Simulation summary

## aluminium nitride
DFT-r2SCAN results
crystallographic density Dx: 3.27 g/cm3
energy above the lowest-energy combination of other phases: -1623 meV per atom
cohesive energy of the solid: 5.82 eV atom⁻¹
lab value: density = 3.26 g/cm³ (wurtzite, 300 K), cohesive energy = 5.83 eV per atom (wurtzite)

## NiInCl3 (nickel indium chloride) in Pnma
r2SCAN+U+rVV10 results
calculated minimum direct energy gap: 1.75 eV

## Lu3O4I in R-3m
DFT-r2SCAN results
volume per atom: 16.4 A^3/atom

## VOF in P41212
r2SCAN+rVV10 results
net spin moment: 0.67 Bohr magnetons per atom

## ordered Ta1.5Nb0.5B2S in P3m1
r2SCAN+rVV10 results
crystallographic density Dx: 9.51 g/cm3
cohesive energy of the solid: 7.23 eV atom⁻¹
DOS at the Fermi level: 0.22 per eV per atom

## CrNi2B4 in P42/mmc
DFT-r2SCAN results
crystallographic density Dx: 6.43 g/cm3
energy above the lowest-energy combination of other phases: 12 meV per atom
cohesive energy of the solid: 5.66 eV atom⁻¹
DOS at the Fermi level: 0.32 per eV per atom

## BaReO3Cl3 in P21
r2SCAN+rVV10 results
crystallographic density Dx: 4.49 g/cm3
energy above the lowest-energy combination of other phases: 31 meV per atom
cohesive energy of the solid: 4.88 eV atom⁻¹

## W4CoSi in I422, (211) surface
DFT-r2SCAN results
surface energy: 3.08 J m⁻²

## Rb3V3O8 (rubidium vanadium oxide) in P-3m1
DFT-r2SCAN results
largest atomic magnetic moment: 1.42 μB
spontaneous magnetization: 0.00 T

## MgPdCuAu intermetallic in P4/nmm
DFT-r2SCAN results
volume per atom: 15.1 A^3/atom

## Ag4Cl5F3 in Pm
DFT-PBEsol results
remark: the magnetic order is undecided
net spin moment: 0.00 Bohr magnetons per atom

## double perovskite lanthanum nickel manganese oxide in P21/c
r2SCAN+U fit to orders, Monte Carlo results
Curie temperature TC by total-energy mapping: 273 K
lab value: Curie temperature = 288 K (roughly, by SQUID magnetometry, on a single crystal)

## LuIrBe intermetallic in P63/mmc
DFT-r2SCAN results
crystallographic density Dx: 12.56 g/cm3
energy above the lowest-energy combination of other phases: 28 meV per atom
cohesive energy of the solid: 5.82 eV atom⁻¹
DOS at the Fermi level: 0.49 per eV per atom

## KCu2Se2 (potassium copper selenide) in I4/mmm
r2SCAN+rVV10 results
net spin moment: 0.00 Bohr magnetons per atom

## InNbF6 (indium niobium fluoride) in Fm-3m
DFT-PBE results
enthalpy of formation: -2.85 eV atom⁻¹

## MgCuAl intermetallic in Cmcm
DFT-r2SCAN results
G: 57.5 GPa
Young's modulus: 143 GPa